Calculated properties

Al2SiS (I-42d), (110) surface, 11.7 Å film by SCAN+rVV10 → theoretical E_g (direct) 0.932 eV
trigonal ZrGe2O6 (P-31m), (10-11) surface plane, t_film = 12.4 Å by HSE → theoretical E_g (direct) 5.093 eV
monoclinic Ba2Si3O8 (dibarium trisilicate) (P21/c) by GGA-PBEsol → theoretical E_g (direct) 4.620 eV
Cd2HgS2Se (Cmc21) by HISS → theoretical E_g (direct) 1.769 eV
Ba2V2O7 (C2/m), (110) surface, 12.3 Å film by HSE12s → theoretical E_g (direct) 5.377 eV [expt.: bulk Ba2V2O7 (P-1): band gap 3.09 eV (powder, UV-visible absorption edge)]
orthorhombic BeHgS2 (Pmn21), (0 1 0) surface plane, t_film = 22.9 Å by HSE → theoretical E_g (direct) 2.039 eV
tetragonal CuHg2BS4 (I-4), (1 0 0) surface plane, t_film = 5.4 Å by GGA-PBEsol → theoretical E_g (direct) 1.836 eV
WInO4 (P21/c), (001) surface, 10.6 Å film by HSE12s+SOC → theoretical E_g (direct) 2.218 eV
trigonal CsPbTlBr6 (P312), (11-20) surface plane, t_film = 11.3 Å by HSEsol+SOC → theoretical E_g (direct) 2.408 eV
orthorhombic PbSn2S2Se (Cmc21) by GW (G0W0 from r2SCAN) → theoretical E_g (direct) 1.106 eV
CsH2N (P21/m), (010) surface, 10.4 Å film by TASK (remark: doubtful: the result may have an error that comes from the set-up or the analysis) → theoretical E_g (direct) 2.823 eV
cubic CaTiF6 (calcium fluorotitanate) (Fm-3m), (0 0 1) surface plane, t_film = 8.2 Å by HISS → theoretical E_g (direct) 8.168 eV
monoclinic Na3ScF6 (sodium hexafluoroscandate) (P21/c), (0 0 1) surface plane, t_film = 8.1 Å by r²SCAN → theoretical E_g (direct) 7.291 eV
Ca2SF2, (11-20) film, about 10 Å thick (on the ordered crystal's own axes), with Zn for the outermost Ca by GGA-PBEsol → theoretical E_g (direct) 2.555 eV
LaHCl2 (R3m), sheet, 2 layers by HISS+SOC → theoretical E_g (direct) 6.485 eV
orthorhombic Ag2SiS3 (Cmc21), (1 0 0) surface plane, t_film = 17.1 Å by HSE12s → theoretical E_g (direct) 2.907 eV